Computed values

With PBE+D3(BJ), we obtain for the hafnium zirconium selenide Hf2ZrSe6 in C2/m a lattice constant a of 13.74 Å, a lattice constant b of 3.729 Å, a lattice constant c of 8.858 Å, a density of 6.997 g/cm³, a mean distance to the nearest neighbour of 2.670 Å and a β of the conventional cell of 105.3 °.

With r2SCANh, we obtain for tetragonal SrSnO3 in I4/mcm a computed band gap of 2.92 eV. As measured, SrSnO3 (orthorhombic perovskite, Pnma) has a band gap of 4.27 eV (indirect).

With MS2, we obtain for 4H-Ag(0001) surface (film 4.7 angstroms in thickness) (remark: doubtful: it includes the strain energy of another functional's geometry) a surface energy of 1.04 J/m². In experiments on Ag (Fm-3m), the mean surface energy is 1.14 J/m² (crystal-vapor).

With PET-OMat-S (machine-learned potential), we obtain for the (11-20) surface of CdHgSe2 in P3m1 (4.3 Å film) a surface energy of 0.14 J/m².

With MACE-MPA-0+D3(BJ) (machine-learned potential), we obtain for P replacing Te (P_{Te}) (site 2 of 2) in ordered MoS0.5SeTe0.5 in P3m1 (1-in-6 replacement) a substitution energy of -0.06 eV.

With DFT (PBE), we obtain for MnCoSeTe(11-20) surface in P3m1 (film 8.0 angstroms in thickness) (remark: doubtful) a mean distance to the nearest neighbour of 2.469 Å, a distance between the film's outermost nuclei of 6.763 Å and a shortest distance between two atoms of 2.347 Å.

Calculations on the (001) surface of beta-FeB in Pnma (6.0 Å film) with DFT (PBE) yield a work function of 4.66 eV. As measured, FeB (Pnma) has a work function of 3.6 eV.

With PBE+D3(BJ), we obtain for AlPO4(001) surface in P2_1 (film 9.0 angstroms in thickness) an ionization potential of 8.06 eV.

With r2SCAN meta-GGA, we obtain for Si(110) surface in Ia-3 (4.7 Å thick hydrogen-passivated film) an ionization potential of 5.23 eV.

With DFT (PBE), we obtain for Sn substituting for Sb in Ga2AlAs2Sb in Pmn21 (1 in 4) (remark: doubtful: it includes the strain energy of another functional's geometry) a substitution energy of 0.78 eV.

Calculations on C54 TiGe2(001) surface (film 8.8 angstroms in thickness) with r2SCAN meta-GGA yield a work function of 3.92 eV.

With PET-OMat-S (machine-learned potential), we obtain for zinc-blende CoN(110) surface (film 9.0 angstroms in thickness) a surface energy of 1.05 J/m².

With DFT-LDA, we obtain for a neutral Ga vacancy (next to 3 P and 1 Sb) in Ga2PSb in R3m (32-atom cell, from the pure elements) (remark: doubtful: it includes the strain energy of another functional's geometry) a formation energy of 2.19 eV.

With SevenNet-0 (machine-learned potential), we obtain for Sc3BiO4Se2 in Amm2 a volume of 16.1 Å³ per atom.

With DFT-LDA, we obtain for the (001) surface of Ni in Fm-3m (8.7 Å film) a density of states within about 0.2 eV of the Fermi level of 1.739 states/eV per atom, a spin polarisation near the Fermi level of -78.14 % and a largest spin moment on one atom of 0.729 μB.

Calculations on a neutral vacancy on the Ru sublattice (V_{Ru}) (site 3 of 5) in intermetallic TiTaNb3Ru5 in Pm (30 atoms/cell) with DFT (PBE) yield a mean outward shift of the defect site's first shell of neighbours of -0.037 Å and a largest shift of a host atom of 0.117 Å.

With MACE-MPA-0 (machine-learned potential), we obtain for ordered Sn0.5Si0.5O2(100) surface in I-4 (film 5.3 angstroms in thickness) a surface energy of 0.57 J/m².

Calculations on MgGeO3 in C2/m with DFT (PBE) yield a volume of 10.7 Å³ per atom. In experiments on MgGeO3 (C2/c), the volume is 10.88 Å³/atom (293 K, diffraction).

With DFT (PBE), we obtain for the cadmium tin molybdenum oxide CdSnMoO6 in P312 a mean electronic relative permittivity of 5.841, a long-wavelength refractive index (mean over directions) of 2.417, a birefringence (extraordinary less ordinary index) of -0.373 and a lowest optical phonon at the zone centre (negative if imaginary) of -33.78 cm⁻¹.

With SCAN, we obtain for a neutral C interstitial (C_{i}) in cobalt silicide CoSi2 in I4/mmm (biaxial ε∥ = -1.2% on (001), 24 atoms/cell) a density of states within about 0.4 eV of the Fermi level of 0.200 states/eV per atom.

Calculations on ZrSiSe(100) surface in P4/nmm (film 7.2 angstroms in thickness) with DFT (PBE) (remark: doubtful: it includes the strain energy of another functional's geometry) yield a surface energy of 1.46 J/m².

With DFT-LDA, we obtain for an ultrathin sheet of molybdenum telluride MoTe2 in P2_1/m (thickness 1 layer) (remark: doubtful: it includes the strain energy of another functional's geometry) a formation energy of -0.22 eV per atom.

With WC, we obtain for Rh2Co2NiPtAl6 in Imm2 (remark: doubtful: it includes the strain energy of another functional's geometry) an energy of mixing from RhCoNiAl3 and RhCoPtAl3 in the Immm structure of 7.109 meV/atom.

Calculations on a neutral Te vacancy (next to 1 Ga and 3 Li) in LiGaTe2 in R3m (28-atom cell, from the pure elements) with DFT (PBEsol) yield a formation energy of 0.60 eV.

With r2SCAN meta-GGA, we obtain for Pb6SeTe5 in P-3m1 (remark: doubtful) a mean electron effective mass of 0.18 electron masses.

With PBE0@PBE, we obtain for the (010) face of tantalum oxide Ta2O5 in Cmmm (film 13.0 angstroms in thickness) a computed smallest direct gap of 4.451 eV. When bulk Ta2O5 (Amm2) is measured, the band gap is 4.0 eV (powder, diffuse reflectance).

With rVV10, we obtain for a neutral vacancy on the Mo sublattice (V_{Mo}) (site 1 of 3) in ordered W0.25Mo0.75Te2 in Pmm2 (relative to the pure elements, supercell of 24 atoms) (remark: doubtful) a formation energy of 2.71 eV.

Calculations on an ultrathin sheet of cadmium chloride CdCl2 in R-3m (3 layers thick) with PBE+D3(BJ) yield an electron affinity of 4.31 eV.

With DFT (PBE), we obtain for S replacing N (S_{N}) (site 1 of 4) in α-Si3N4 (1-in-16 replacement) a lattice constant a of 8.011 Å, a lattice constant c of 5.743 Å, a mean distance from the doped site to its 3 nearest neighbours of 2.099 Å and a change in volume per atom of 5.004 %.

Calculations on Ca6Ge2SO in Fm-3m with SevenNet-0 (machine-learned potential) yield a shear modulus (Hill average) of 23.50 GPa, a Young's modulus (Hill average) of 60.10 GPa, a highest zone-centre vibration of the computed cell of 342.8 cm⁻¹, a Poisson's ratio (Hill average) of 0.279, a longitudinal speed of sound in a polycrystal of 5.141 km/s and a transverse speed of sound in a polycrystal of 2.847 km/s.

Calculations on the (11-20) face of silver tantalum oxide AgTaO3 in R-3c (film 10.9 angstroms in thickness) with r2SCAN meta-GGA yield a computed band gap of 2.23 eV.

Calculations on a neutral Sn-on-S antisite (next to 2 Hf and 1 Sn) in a sheet of Hf2SnS6 (27-atom cell) with r2SCAN meta-GGA yield a height between the outermost atoms of 3.975 Å, a mean outward shift of the defect site's first shell of neighbours of 0.150 Å and a largest shift of a host atom of 0.517 Å.